Computed values

spinel FeCr2S4 in Fd-3m | revPBE+D3 (remark: D3 may have made this false) | lattice parameter a: 9.894 angstrom; vs experiment: a = 9.998 Å (295 K, high-resolution synchrotron powder diffraction)
CuP2 in P2_1/c | r²SCAN+D3 | volume per atom: 15.6 Å3/atom; vs experiment: volume 16.14 Å³/atom (diffraction)
cubic BaSnO3 in Pm-3m | rev-vdW-DF2 | modulus of elasticity in shear (isotropic): 95.2 GPa | E_iso: 234 GPa | Poisson coefficient ν in the isotropic approximation: 0.229 | C11: 272 GPa | C12: 80.1 GPa | C13: 80.1 GPa; vs experiment: shear modulus 99.9 GPa (ceramic, 298 K, 95% dense), Young's modulus 244 GPa (powder, ultrasonic pulse-echo), Poisson's ratio 0.221 (polycrystal, 95% dense, ultrasonic pulse-echo)
BaNd2Ti3O10 in P21/m | PBE0 (remark: it relaxed far from the starting structure) | clamped-ion dielectric permittivity ε(∞): 4.46
chalcopyrite AgInSe2 in I-42d | r²SCAN+rVV10 | lattice parameter a: 6.124 angstrom | c-axis length: 11.774 angstrom; vs experiment: a = 6.101, c = 11.691 Å (chalcopyrite, 301 K, X-ray powder diffraction)
A15 Zr3Au | SCAN | volume per atom: 20.6 Å3/atom; vs experiment: volume 20.64 Å³/atom (diffraction)
scheelite-type BaWO4 in I41/a | BLYP | lattice parameter a: 5.759 angstrom | c-axis length: 13.063 angstrom; vs experiment: a = 5.613, c = 12.72 Å (tetragonal)
bismuthinite (Bi2S3) in Pnma | optB88-vdW, Reuss's bound, as under hydrostatic pressure | B0: 33 GPa; vs experiment: bulk modulus 36.6 GPa
monoclinic LaPO4 | PBE0 | ΔHf: -3.21 eV per atom; vs experiment: formation enthalpy -1994 kJ/mol (powder, 298 K, oxide melt solution calorimetry)
alpha-NbO2 in I4_1/a | PBE+D3 | ΔHf: -2.54 eV per atom; vs experiment: formation enthalpy -799 kJ/mol (298 K)
L12 Fe3Pt in Pm-3m | B3LYP | lattice parameter a: 3.816 angstrom; vs experiment: a = 3.73 Å (L1_2, ordered, below 850 C)
O3-LiVO2 | B3LYP | spin magnetic moment of V: 1.50 μ_B
Cu2Sb-type Mn2Sb | vdW-DF3-opt2 | lattice parameter a: 3.888 angstrom | c-axis length: 6.314 angstrom; vs experiment: a = 4.08, c = 6.55 Å (C38)
LiGdF4 in I4_1/a | r²SCAN+rVV10 | volume per atom: 12.2 Å3/atom
MgZn2-type HfMn2 | vdW-DF3-opt2 | ΔHf: -0.30 eV per atom; vs experiment: formation enthalpy -60.9 kJ/mol (powder, high-temperature direct synthesis calorimetry)
BaTm2ZnO5 in Pnma | HSE06 | clamped-ion dielectric permittivity ε(∞): 3.94
Na2In2GeS6 in Cc | PBE0 | volume per atom: 26.1 Å3/atom; vs experiment: volume 25.07 Å³/atom (293 K, diffraction)
Bi7O5F11 in C2 | PBE+D3 | volume per atom: 15.1 Å3/atom; vs experiment: volume 14.85 Å³/atom (293 K, diffraction)
cubic Hf3N4 in I-43d | PBE+D3 | ΔHf: -1.66 eV per atom
calciotantite (CaTa4O11) | HSE06+D3 (remark: of the electrons alone, at long wavelengths) | optical index n: 2.09 | double refraction: 0.0586
orthorhombic ZnSb | HSE06+D3 | lattice parameter a: 6.087 angstrom | unit-cell edge length b: 7.641 angstrom | c-axis length: 8.000 angstrom; vs experiment: a = 6.205, b = 7.746, c = 8.103 Å (orthorhombic ZnSb, 300 K, powder XRD, on the paper's own axes)
hexagonal close-packed Tm | revPBE | B0: 43 GPa; vs experiment: bulk modulus 44.5 GPa (hexagonal)
YbTe in Fm-3m | OFR2 | ΔHf: -1.69 eV per atom
In4Se3 in Pnnm | optB88-vdW | lattice parameter a: 12.505 angstrom | unit-cell edge length b: 15.501 angstrom | c-axis length: 4.166 angstrom; vs experiment: a = 15.29, b = 12.307, c = 4.081 Å (orthorhombic layered, powder XRD, on the paper's own axes)